Simulation summary

Task: estimate the PBEsol result for B4SnZn (Pmmm) (at 16 GPa).
Answer: DOS within ~0.2 eV of EF 0.158 states/eV per atom

Q: What does PBE give for the strontium titanium niobium selenide Sr2TiNbSe6 (P4/mmm) (remark: doubtful)?
A: The DOS within ~0.2 eV of EF is 0.395 states/eV per atom.

Task: estimate the rVV10 result for intermetallic MnFe2Co (Cmmm).
Answer: DOS within ~0.2 eV of EF 1.378 states/eV per atom, ⟨vF⟩ 2.490 10⁵ m/s, near-EF spin polarization 0.51 % and largest local spin magnetic moment μ_spin 2.179 Bohr magnetons

Task: estimate the PBE+D3(BJ) result for TaWP2Cl2 (P-6m2) (remark: doubtful: the k-mesh, or the interpolation on it, may be too coarse).
Answer: DOS within ~0.2 eV of EF 0.526 states/eV per atom

Task: estimate the PBE result for Hg2PCl (R3m).
Answer: DOS within ~0.2 eV of EF 0.153 states/eV per atom

Task: estimate the WC result for intermetallic Ti6IrCu (Pm-3).
Answer: DOS within ~0.2 eV of EF 1.340 states/eV per atom

Task: estimate the TPSS result for zinc-blende NbN (F-43m).
Answer: DOS within ~0.2 eV of EF 0.672 states/eV per atom and ⟨vF⟩ 3.735 10⁵ m/s

Q: What does PBE+rVV10L give for stannite-type Cu2FeGeS4?
A: The DOS within ~0.2 eV of EF is 0.276 states/eV per atom, the near-EF spin polarization is -38.46 % and the largest local spin magnetic moment μ_spin is 2.991 Bohr magnetons.
As measured, it has an ordered moment of 3.5 μB (for Fe, 4.2 K, powder neutron diffraction).

Q: What does PBE give for the tantalum niobium nitride TaNbN2 (Imm2) (remark: doubtful)?
A: The DOS within ~0.2 eV of EF is 0.063 states/eV per atom.

Q: What does PBE give for the titanium nitride TiN?
A: The DOS within ~0.2 eV of EF is 0.407 states/eV per atom and the ⟨vF⟩ is 7.265 10⁵ m/s.

Q: What does PBE give for Ba2F3N3Ti2 (Cm) (+2.4% biaxial strain in the (010) plane, other dimensions held)?
A: The DOS within ~0.2 eV of EF is 0.247 states/eV per atom, the strain energy Es is 7.163 meV/atom and the mean in-plane stress σ∥ (positive = tensile) is 3.065 GPa.

Task: estimate the PBE result for NiCu (Pmmn) (-0.75% biaxial strain in the (001) plane).
Answer: DOS within ~0.2 eV of EF 0.972 states/eV per atom, ⟨vF⟩ 2.307 10⁵ m/s, near-EF spin polarization -47.13 % and largest local spin magnetic moment μ_spin 0.308 Bohr magnetons

Task: estimate the PBEsol result for GeSiTa2 (Immm).
Answer: DOS within ~0.2 eV of EF 0.451 states/eV per atom and ⟨vF⟩ 6.977 10⁵ m/s

Q: What does TPSS give for C3GeSi3Sn (Pmm2) (-1.5% uniaxial strain along [100])?
A: The DOS within ~0.2 eV of EF is 0.156 states/eV per atom.

Task: estimate the r2SCAN+rVV10 result for BGaIn2Te6 (P-6m2).
Answer: DOS within ~0.2 eV of EF 0.347 states/eV per atom

Task: estimate the LDA result for NiAs-type CrTe (P63/mmc) (+2.4% biaxial strain in the (11-20) plane, other dimensions held).
Answer: DOS within ~0.2 eV of EF 0.596 states/eV per atom, near-EF spin polarization 36.43 %, largest local spin magnetic moment μ_spin 3.906 Bohr magnetons, strain energy Es 7.841 meV/atom and mean in-plane stress σ∥ (positive = tensile) 2.638 GPa
When unstrained CrTe (NiAs type, P63/mmc) is measured, the ordered moment is 2.45 μB (for Cr).